{"compound": "PbSbO2I", "space_group": "P21/m", "method": "PBEsol+D3(BJ)", "calculated direct band gap [eV]": 2.288, "experimental value": "PbSbO2I (alloy, I4/mmm): band gap 2.48 eV (UV/Vis diffuse reflectance)"}
{"compound": "LiLaGe2", "space_group": "Pnma", "method": "HSE12s", "density of states N(E) averaged over approximately EF ± 0.4 eV [states/eV per atom]": 0.224}
{"compound": "Mo7Ti", "space_group": "P2/m, #10", "system": "neutral vacant Mo site (site 1 of 4), 32-atom host supercell", "method": "LDA", "density of states N(E) averaged over approximately EF ± 0.4 eV [states/eV per atom]": 0.719}
{"compound": "Au2GeBi2", "space_group": "P-1", "system": "(110) surface, 7.7 Å film", "method": "LDA", "workfunction [eV]": 4.15}
{"compound": "Ti10Ge3Si3", "space_group": "P-62m", "system": "neutral Ge vacancy, 32-atom cell, from the pure elements", "method": "HSE06", "remark": "doubtful: it includes the strain energy of another functional's geometry", "E_form [eV]": 4.35}
{"compound": "L12 CrPt3", "space_group": "Pm-3m", "system": "Co substituting for Cr, 1 in 8", "method": "HSE12s", "remark": "doubtful", "net magnetic moment of the simulation cell (spin only) [μ_B]": 29.62}
{"compound": "Al2AsN", "space_group": "Cm", "method": "HSE06", "remark": "doubtful", "directionally averaged hole effective mass (harmonic mean) [m_0]": 0.582}
{"compound": "Al6AsP2Sb3", "space_group": "P3m1, #156", "system": "Sn dopant on a Sb site (site 1 of 3), 1-in-12 replacement", "method": "SOGGA", "remark": "doubtful: the moment doesn't fit the electron count, so bands are partly filled on this k-mesh", "net magnetic moment of the simulation cell (spin only) [μ_B]": 0.558, "maximum atom-resolved spin moment [μ_B]": 0.106}
{"compound": "Cd3Te8Zn5", "space_group": "R3m, #160", "method": "HISS", "calculated maximum gap around the Fermi energy [eV]": 1.996, "calculated energy gap between occupied and unoccupied states [eV]": 1.996}
{"compound": "pyrite-type N2Pt", "system": "Sb dopant on a Pt site, 1-in-16 replacement", "method": "HSE06", "calculated maximum gap around the Fermi energy [eV]": 1.963, "calculated energy gap between occupied and unoccupied states [eV]": 0.000}
{"compound": "Pd8Pt", "space_group": "I4/mmm, #139", "system": "neutral interstitial O, 27-atom host supercell", "method": "HSE12", "density of states N(E) averaged over approximately EF ± 0.4 eV [states/eV per atom]": 0.842}
{"compound": "Ag5O6Pb2", "space_group": "P-31m, #162", "system": "neutral interstitial C, 26-atom host supercell", "method": "LDA", "density of states N(E) averaged over approximately EF ± 0.4 eV [states/eV per atom]": 0.148}
{"compound": "C5NbSi3Ta", "space_group": "P3m1, #156", "system": "N dopant on a C site (site 3 of 5), 20% N-doped", "method": "PBEsol", "density of states N(E) averaged over approximately EF ± 0.4 eV [states/eV per atom]": 0.309}
{"compound": "O4SiSr2(110) surface", "space_group": "P2_1/m, #11", "system": "7.7 Å slab", "method": "SevenNet-l3i5 (machine-learned potential)", "surface formation energy [J m⁻²]": 0.98}
{"compound": "CdHg2Zn2Se5", "space_group": "I-4m2", "system": "(100) surface, 4.2 Å film", "method": "LDA", "remark": "doubtful: it includes the strain energy of another functional's geometry", "surface formation energy [J m⁻²]": 0.33}
{"compound": "Al3GaMg2S4Se4", "space_group": "P1, #1", "method": "mBJ", "remark": "doubtful", "directionally averaged hole effective mass (harmonic mean) [m_0]": 1.918}